PBEsol run on 9R-BaRuO3 [R-3m], -2% biaxial strain in the (0001) plane finished: mean atomic volume = 13.0 Å³/atom; vs experiment: unstrained BaRuO3 (R-3m): volume 13.78 Å³/atom (diffraction)
HSE06 run on NaBaCdP [P4/nmm] finished: mean atomic volume = 29.8 Å³/atom
r²SCAN+D3(BJ) run on Zr3SSe3Te2 [P3m1], +2.4% biaxial strain in the (0001) plane finished: mean atomic volume = 27.7 Å³/atom
r²SCAN run on C14 Laves phase TaCo2 finished: mean atomic volume = 12.3 Å³/atom; vs experiment: TaCo2 (Fd-3m): volume 12.59 Å³/atom (diffraction)
LDA run on CdCu2ZnO4 [Cmmm] finished: mean atomic volume = 9.9 Å³/atom
HSE06 run on AuPd4 [R-3m] finished: mean atomic volume = 15.4 Å³/atom
PET-OMAD-S (machine-learned potential) run on V5B6 [Cmmm], +1.2% biaxial strain parallel to (001) finished: mean atomic volume = 8.7 Å³/atom
PET-OMAD-S (machine-learned potential) run on Mg2Ge3ZnS6 [P2/m] finished: mean atomic volume = 18.0 Å³/atom
r²SCAN+D3(BJ) run on BaAs2F8 [C2/m] finished: mean atomic volume = 14.6 Å³/atom
LDA run on fluorite-type PtAl2 [Fm-3m], +1% uniaxial strain along [111] finished: mean atomic volume = 17.0 Å³/atom; vs experiment: unstrained PtAl2 (Fm-3m): volume 17.20 Å³/atom (diffraction)
PET-OMAD-S (machine-learned potential) run on CaAu4Pt2 [I4/mmm] finished: mean atomic volume = 18.1 Å³/atom
SevenNet-l3i5 (machine-learned potential) run on FeCoPt2Ni2 [P-6m2] finished: mean atomic volume = 12.7 Å³/atom